* ordered InSb0.5As0.5 (P-6m2, no. 187), under an applied pressure of 4 GPa: r2SCAN theoretical band-gap energy 0.00 eV [observed: InSb0.5As0.5 (alloy, zinc blende, F-43m): band gap 0.11 eV (film, 5 K, magneto-infrared transmission)]
* C13H10N4O5 (C2, no. 5): HSE06+D3(BJ) theoretical band-gap energy 2.87 eV
* LiVPtZn (F-43m): RPA@r2SCAN E_form -0.41 eV/atom
* CeCuHf2N4 (Cmcm), +2.4% biaxial strain in the (001) plane, other dimensions held: PBEsol magnetic moment per atom 0.06 μ_B/atom
* Sc3Sn (Pm-3m): PET-OMat-S (machine-learned potential) bulk modulus 61 GPa
* titanium iridium germanide TiIrGe (P-62m, no. 189): MACE-MPA-0 (machine-learned potential) elastic Debye temperature θD 342.6 K [observed: TiIrGe (Pnma): Debye temperature 399 K (polycrystal, calorimetric, T^3 term of low-temperature specific heat)]
* SnGeSi4N8 (Pm, no. 6), ε_[100] = -0.5%, uniaxial: PBEsol CBM effective mass 0.43 m_e
* Ru5Au intermetallic (P4/mmm, no. 123): LDA theoretical band-gap energy 0.00 eV
* LaV2 intermetallic (P6/mmm, no. 191): HSE06 (remark: not the ground state; doubtful: it relaxed to a cell whose proportions differ from the given one's by over 8%) average volume per atom 21.4 Å3/atom
* Y3Co2Si3 (C2/m): MACE-MPA-0 (machine-learned potential) Voigt–Reuss–Hill shear modulus 33.60 GPa, modulus of elasticity (Hill average) 88.77 GPa, Hill-averaged Poisson ratio 0.321, longitudinal sound velocity vl (polycrystalline) 4.968 km/s, transverse acoustic velocity vT in polycrystalline form 2.551 km/s, elastic Debye temperature θD 319.6 K
* C4H20B4I2N2O6 (P-1, no. 2), under an applied pressure of 3 GPa: HISS+SOC (remark: doubtful) CBM effective mass 6.87 m_e
* manganese gallium boride MnGaB (Cmmm, no. 65): RPA@PBEsol (remark: doubtful: it includes the strain energy of another functional's geometry) E_form -0.29 eV/atom
* NbV3Mo2Si2 (Pmm2), +1% uniaxial strain along [010]: r2SCAN lattice constant a 4.780 Å, unit-cell parameter b 4.943 Å, unit-cell edge length c 4.778 Å, crystallographic density Dx 7.264 g/cc, average distance from each atom to its closest neighbor 2.469 Å, shortest bond length from Mo to its first coordination sphere 2.457 Å
* calcium molybdenum oxide CaMoO4 (I41/a, no. 88), under an applied pressure of 16 GPa: PET-OMat-S (machine-learned potential) average volume per atom 11.6 Å3/atom [observed: CaMoO4 (I41/a) at ambient pressure: volume 12.98 Å³/atom (diffraction)]
* Ba4TiRuO8 (Cmmm): r2SCAN average volume per atom 15.4 Å3/atom
* Sr2B2O5 (Immm, no. 71): PBEsol average volume per atom 15.6 Å3/atom [observed: Sr2B2O5 (P21/c): volume 13.66 Å³/atom (295 K, diffraction)]
* Mn2Ir intermetallic (Fd-3m, no. 227): PBEsol density of electronic states g(E) within roughly 0.2 eV on either side of the Fermi level 1.315 states/eV per atom, spin polarisation near the Fermi level 41.17 %, maximum local spin moment 0.839 Bohr magnetons
* tantalum niobium nitride Ta2NbN3 (P-6, no. 174), under biaxial strain of -1.5% in the (0001) plane: LAK density of electronic states g(E) within roughly 0.2 eV on either side of the Fermi level 0.082 states/eV per atom
* magnesium lead zinc sulfide MgPb2ZnS4 (I-4, no. 82), under an applied pressure of 4 GPa: PBEsol0 theoretical lowest direct bandgap 2.781 eV
* PbLaO2Br (I4mm, no. 107): SevenNet-l3i5+D3(BJ) (machine-learned potential) C44 12.07 GPa, Hill-averaged Poisson ratio 0.261, longitudinal sound velocity vl (polycrystalline) 2.904 km/s, transverse acoustic velocity vT in polycrystalline form 1.651 km/s, elastic Debye temperature θD 194.8 K
* HfPtO4 (Cmmm), started as Cmmm: sX-LDA (remark: doubtful: it includes the strain energy of another functional's geometry) E − E(I41md) -18.85 meV atom⁻¹
* PbGeSeO6 (P312, no. 149): PBEsol lowest zone-centre optic mode frequency (negative when imaginary) 83.83 cm-1, mean clamped-ion dielectric constant 4.803, mean long-wavelength refractive index 2.192
* SbAlO3 (R3m, no. 160): HSE06 theoretical band-gap energy 4.28 eV
* Ag2SrGeO4 (I222, no. 23): SevenNet-0 (machine-learned potential) average volume per atom 15.2 Å3/atom